Computed values

RhCu3 [Pm-3m, no. 221] by DFT (PBEsol) -> bulk modulus 192 GPa
MoWSi [R3m, no. 160] by WC -> density of states within about 0.2 eV of the Fermi level 1.048 states/eV per atom, mean Fermi velocity 3.844 10⁵ m/s
MoGe [P-6m2, no. 187] by DFT (PBEsol) -> phonon-limited resistivity at 300 K 14.2 μΩ cm
ZrS [P4/nmm] by DFT (PBEsol) -> resistivity times mean free path, ρλ (in the basal plane) 6.536 10⁻¹⁶ Ω m², resistivity times mean free path, ρλ (along c) 20.30 10⁻¹⁶ Ω m²
greenockite (CdS) by DFT (PBE) (remark: without LO-TO splitting) -> highest zone-center phonon 282 cm⁻¹; vs observed: CdS (F-43m): highest zone-centre phonon 246 cm⁻¹ (film, 4.1 nm, 100 K, in situ resonant Raman)
LuAsO3 [R-3c] by DFT (PBEsol) -> formation energy -2.07 eV per atom
ZnTe, pressurized to 3 GPa by DFT (PBEsol) -> calculated smallest direct gap 1.490 eV; vs observed: ZnTe (F-43m) at ambient pressure: band gap 2.28 eV (298 K)
TiTaRhAl [P4mm] by DFT (PBE) -> density of states within about 0.2 eV of the Fermi level 0.685 states/eV per atom, mean Fermi velocity 2.834 10⁵ m/s
ordered Li2Se0.5S0.5 [P4/mmm, no. 123] by DFT (PBEsol) -> transverse speed of sound in a polycrystal 3.562 km/s, elastic Debye temperature 461.6 K
TaHfSi [Ima2, no. 46] by MACE-MPA-0 (machine-learned potential) (remark: without LO-TO splitting) -> highest zone-center phonon 304 cm⁻¹
NbW3 [Pm-3m, no. 221] by PET-MAD-S 1.6 (machine-learned potential) (remark: without LO-TO splitting) -> highest zone-center phonon 258 cm⁻¹
CdTe by r2SCAN meta-GGA -> volume 35.3 Å³ per atom; vs observed: volume 34.01 Å³/atom (diffraction)
Na2HI [P4/mmm, no. 123] by PET-OMAD-S (machine-learned potential) -> volume 27.0 Å³ per atom
YLaO3 [P3m1, no. 156], pressurized to 6 GPa by r2SCAN meta-GGA -> electron effective mass 0.98 electron masses
PdAgSnSb [P3m1] by DFT (PBEsol) (remark: without LO-TO splitting) -> highest zone-center phonon 194 cm⁻¹
antifluorite Rb2Se [Fm-3m], +1.5% biaxial strain in the (001) plane by r2SCAN meta-GGA -> density 3.122 g/cm³, mean distance to the nearest neighbour 3.508 Å, shortest distance from Rb to its first shell of neighbours 3.508 Å, longest distance from Rb to its first shell of neighbours 3.508 Å, strain normal to the (001) plane -1.159 %; vs observed: unstrained Rb2Se (Fm-3m): density 3.22 g/cm³
Hf2ZrC3 [P-3m1] by DFT-LDA -> volume 12.2 Å³ per atom
Ir3Si [Pm-3m] by DFT (PBE) -> lowest optical phonon at the zone centre (negative if imaginary) 55.56 cm⁻¹
cubic SnNb3, biaxially strained by +1.5% in the (001) plane by r2SCAN meta-GGA -> density 8.722 g/cm³, mean distance to the nearest neighbour 2.695 Å, shortest distance from Sn to its first shell of neighbours 2.957 Å, longest distance from Sn to its first shell of neighbours 2.992 Å, strain normal to the (001) plane -1.604 %; vs observed: unstrained SnNb3 (Cr3Si type, Pm-3n): density 8.95 g/cm³
ordered In0.5Ga0.5N [P3m1, no. 156], biaxially strained by +2.4% in the (0001) plane by DFT (PBE) -> volume 14.5 Å³ per atom
Nb2BAs [P6_3/mmc, no. 194] by PET-OMAD-S (machine-learned potential) -> shear modulus (Hill average) 112.5 GPa, Young's modulus (Hill average) 279.6 GPa, elastic constant C11 283.4 GPa, elastic constant C12 99.83 GPa, elastic constant C13 139.1 GPa, elastic constant C33 316.7 GPa
La2PTe [P4/mmm] by DFT (PBEsol) -> density 6.104 g/cm³, mean distance to the nearest neighbour 3.094 Å, mean distance from Te to its 6 nearest neighbours 3.096 Å, mean distance from P to its 6 nearest neighbours 3.096 Å
rock-salt TiC [Fm-3m] by DFT (PBE) -> volume 10.2 Å³ per atom; vs observed: volume 10.13 Å³/atom (diffraction)
HgSnS2 [P-4m2, no. 115] by DFT-LDA (remark: without LO-TO splitting) -> highest zone-center phonon 246 cm⁻¹
nitratine (NaNO3) [R-3c], at 2.5 GPa by DFT-LDA (remark: doubtful) -> hole mass (harmonic mean over directions) 5.820 m_e
2H-InCuO2 [P6_3/mmc, no. 194] by DFT (PBEsol) (remark: doubtful) -> hole mass (harmonic mean over directions) 2.672 m_e
alpha2-AlTi3 by rev-vdW-DF2 -> calculated band gap 0.00 eV; vs observed: band gap 0 eV (metallic, no gap)
CoCuAl2 [Fm-3m], on the lattice of RhCuAl2 by DFT (PBEsol) -> magnetic moment 0.00 μB per atom
Al2GaAs3 [P3m1, no. 156] by GFN1-xTB (tight binding) -> volume 22.4 Å³ per atom
cubic BiLi3 by DFT (PBEsol) -> density 5.201 g/cm³, mean distance to the nearest neighbour 2.878 Å, lattice constant a 6.645 Å, mean distance from the Bi site to its 8 nearest neighbours 2.878 Å; vs observed: density 4.98 g/cm³ (cubic), a = 6.722 Å (Fe3Si type)
RhCuAl2 [P3m1] by PET-MAD-S 1.6 (machine-learned potential) (remark: without LO-TO splitting) -> highest zone-center phonon 379 cm⁻¹
Ru2Mg [Fd-3m, no. 227] by PW91 -> density of states within about 0.2 eV of the Fermi level 1.328 states/eV per atom